DFT results

With DFT (r2SCAN), we obtain for Sn5CdTe2S4 [C2/m, No. 12] a volume of 26.6 Å³ per atom. In experiments on In2O3 (R-3c), the volume is 12.61 Å³/atom (diffraction). Calculations on corundum-type indium oxide [R-3c, No. 167] with hybrid DFT (HSE06) yield a volume of 12.7 Å³ per atom. With MACE-MPA-0 (machine-learned potential), we obtain for Al2InSb3 [Cc, No. 9] a volume of 31.8 Å³ per atom. Calculations on MnWVTi [F-43m, No. 216] with DFT (PBEsol) yield a volume of 13.5 Å³ per atom. With DFT (r2SCAN), we obtain for AuAgPd10 [P4/mmm, No. 123] a volume of 15.3 Å³ per atom. With MACE-MPA-0 (machine-learned potential), we obtain for ZrCaN2 [Imma, No. 74] a volume of 13.3 Å³ per atom. With DFT (r2SCAN), we obtain for Cd3Au7 [C2/m, No. 12] a volume of 18.2 Å³ per atom. Calculations on Pd2ZrSi2 [Cmc21, No. 36] with DFT (r2SCAN) yield a volume of 15.8 Å³ per atom. With DFT (r2SCAN), we obtain for MnCo2Ni2Pt3 [Cm] a volume of 13.1 Å³ per atom. With PET-MAD-S 1.6 (machine-learned potential), we obtain for AlGa4InP4Sb2 [Cm, No. 8] a volume of 23.9 Å³ per atom. Calculations on AgSeSTaO7 [Ama2, No. 40] with MACE-MPA-0+D3(BJ) (machine-learned potential) yield a volume of 14.4 Å³ per atom. With SevenNet-l3i5 (machine-learned potential), we obtain for BaY2Se3 [C2/m] a volume of 27.6 Å³ per atom. With DFT (PBEsol), we obtain for CsF2 [I4/mmm, No. 139] a volume of 20.5 Å³ per atom. Calculations on PtCoNi2Ge4 [Pm] with DFT (r2SCAN) yield a volume of 13.9 Å³ per atom. Calculations on WFr2Br6 [Fm-3m, No. 225] with DFT (PBEsol) yield a volume of 33.9 Å³ per atom. With DFT (r2SCAN), we obtain for Co4Ni8Cu [C2/m] a volume of 10.7 Å³ per atom. With hybrid DFT (HSE06), we obtain for Bi4CaSrBa2Li4 [C2/m, No. 12] a volume of 30.2 Å³ per atom. With DFT (r2SCAN), we obtain for Ni2Fe2ZrHf7As4 [Cm, No. 8] a volume of 17.2 Å³ per atom. With SevenNet-l3i5 (machine-learned potential), we obtain for WVGe4 [P4/mmm, No. 123] a volume of 15.1 Å³ per atom. With r²SCAN+D3(BJ), we obtain for Bi2O2ClBr [P4mm, No. 99] a volume of 19.7 Å³ per atom. Calculations on Ta2ZrHfSi2 [I4mm, No. 107] with DFT (r2SCAN) yield a volume of 17.9 Å³ per atom. Calculations on Mg5SeS3Te [Cm] with DFT (r2SCAN) yield a volume of 19.9 Å³ per atom. Calculations on Ni2Cu3Ti [R3m, No. 160] with DFT (r2SCAN) yield a volume of 12.0 Å³ per atom. With PET-OMat-S (machine-learned potential), we obtain for Ga2Zr4Se3S5 [Cm, No. 8] a volume of 25.1 Å³ per atom.